First-principles data

Calculations on NbMoRuCo (space group Pmmm) (-1.2% biaxial strain in the (001) plane) with MACE-MPA-0 (machine-learned potential) yield a volume of 14 Å³ per atom. With LDA, we obtain for Li2As3 (space group C2/m) a volume of 22 Å³ per atom. With SevenNet-0 (machine-learned potential), we obtain for Li4CaCdGe2 (space group R-3m) (+1% biaxial strain in the (0001) plane) a volume of 18 Å³ per atom. With GGA-PBEsol, we obtain for CoAgCuAl (space group I-4m2) a volume of 13 Å³ per atom. With GFN1-xTB (tight binding), we obtain for ordered WS0.75Se1.25 (space group P3m1) (+2.25% uniaxial strain along [0001]) a volume of 18 Å³ per atom. With MACE-MPA-0 (machine-learned potential), we obtain for LaGdRu6Sn4 (space group P6/mmm) a volume of 20 Å³ per atom. With PET-OMAD-S (machine-learned potential), we obtain for ordered Mg0.75Zn0.25Te (space group Cmmm) (-1.5% uniaxial strain along [001]) a volume of 25 Å³ per atom. With GGA-PBE, we obtain for BaCaLaAsO6 (space group F-43m) a volume of 15 Å³ per atom. Calculations on WAlN2 (space group P3m1) (+1.5% biaxial strain in the (0001) plane) with SevenNet-0 (machine-learned potential) yield a volume of 12 Å³ per atom. Calculations on KNaNiF4 (space group Fmm2) (-0.5% biaxial strain in the (001) plane) with GGA-PBE yield a volume of 14 Å³ per atom. Calculations on SrCu2TiSe4 (space group Ama2) with PET-OMAD-S (machine-learned potential) yield a volume of 23 Å³ per atom. Calculations on ordered Al0.75Ga0.25P (space group P-43m) (+0.75% uniaxial strain along [001]) with GGA-PBEsol yield a volume of 20 Å³ per atom. With GGA-PBE, we obtain for Nb2O5 (space group Pmmn) a volume of 14 Å³ per atom. Experiment gives Nb2O5 (C2/c) a volume of 11.91 Å³/atom (diffraction). Calculations on MnSe (space group P4/nmm) with LDA yield a volume of 17 Å³ per atom. In experiments on MnSe (P63mc), the volume is 24.70 Å³/atom (diffraction). With SevenNet-0 (machine-learned potential), we obtain for Pb2SSeTe2 (space group C2/m) a volume of 38 Å³ per atom. With MACE-MPA-0 (machine-learned potential), we obtain for CaAgAs (space group P6_3/mmc) a volume of 23 Å³ per atom. In the lab, CaAgAs (P-62m) shows a volume of 21.32 Å³/atom (diffraction). With PET-OMat-S (machine-learned potential), we obtain for WMn (space group Cmmm) a volume of 14 Å³ per atom. Calculations on NiPt2 (space group Fm-3m) with TPSS yield a volume of 16 Å³ per atom. With WC, we obtain for ZnGe4S5 (space group I4/mmm) (at 2 GPa) a volume of 18 Å³ per atom. Calculations on ordered In0.4Ga0.6Sb (space group I-4m2) (+1.6% biaxial strain in the (001) plane) with vdW-DF-cx yield a volume of 32 Å³ per atom. With revTPSS, we obtain for wurtzite CdS (space group P63mc) a volume of 26 Å³ per atom. As measured, CdS (P63mc) has a volume of 25.12 Å³/atom (diffraction). With LDA, we obtain for LiInOTe (space group Pmm2) (+0.8% biaxial strain in the (001) plane) a volume of 20 Å³ per atom. With PET-OMat-S (machine-learned potential), we obtain for InGa2PAs2 (space group P3m1) a volume of 25 Å³ per atom. With PET-OMat-S (machine-learned potential), we obtain for W6Cr7 (space group R-3m) a volume of 14 Å³ per atom.